Computed values

DFT (PBEsol) predicts that the (001) surface of rock-salt NaCl (Fm-3m) (8.4 Å film) has an electron affinity χ of 1.68 eV. In experiments on NaCl (Fm-3m), the electron affinity is 0.8 eV (published photoelectric threshold minus luminescence-excitation gap).

PBE+D3(BJ) gives the (11-20) surface of In5P3Sb2 (R3m) (6.5 Å film) an electron affinity χ of 4.41 eV.

HSE06@PBE gives the GeSi<sub>3</sub>(11-20) surface (P3m1) (film thickness: 7.7 Å, termination: H) an electron affinity χ of 2.92 eV.

HSE06 hybrid DFT gives a (110)-oriented film of BSb (with a thickness of about 8 Å) an electron affinity χ of 4.27 eV.